DFT results

[r²SCAN] SiBO3F (R3): cell volume per atom = 28.2 A^3/atom
[r²SCAN] Dy3Mg2MoS8 (P-43m): cell volume per atom = 23.0 A^3/atom
[PBE] Te (F222): cell volume per atom = 33.2 A^3/atom; vs experimental value: Te (P3121): volume = 34.00 Å³/atom (diffraction)
[r²SCAN] CoAsS (Pmn2_1): cell volume per atom = 14.7 A^3/atom; vs experimental value: CoAsS (Pca21): volume = 14.49 Å³/atom (diffraction)
[r²SCANh] Na4SiSe4 (Pnma): cell volume per atom = 26.0 A^3/atom; vs experimental value: volume = 25.83 Å³/atom (294 K, diffraction)
[r²SCAN+U] NaCrW2O8 (P2/c): cell volume per atom = 11.6 A^3/atom
[r²SCAN+rVV10] Pb2(C2O4)F2 (C2/m): cell volume per atom = 14.5 A^3/atom
[r²SCAN] Nb2Mo2O11 (C2/m): cell volume per atom = 14.2 A^3/atom
[r²SCAN] K5Cu7P4 (P-3m1): cell volume per atom = 23.8 A^3/atom
[HSE06] CrF3 (Imma): cell volume per atom = 12.9 A^3/atom
[r²SCAN] Li3GaH6 (R-3): cell volume per atom = 8.7 A^3/atom
[r²SCAN] Ga16O23 (R-3m): cell volume per atom = 10.5 A^3/atom
[r²SCAN] Ca2Zr2Co3Si3 (P4/nmm): cell volume per atom = 18.9 A^3/atom
[HSE06] MgSO4 (P-43m): cell volume per atom = 10.6 A^3/atom; vs experimental value: MgSO4 (Pnma): volume = 11.35 Å³/atom (diffraction)
[r²SCAN] Ruddlesden-Popper Sr2HfO4: cell volume per atom = 15.2 A^3/atom
[r²SCAN+rVV10] KBe4P3 (P4/mmm): cell volume per atom = 15.5 A^3/atom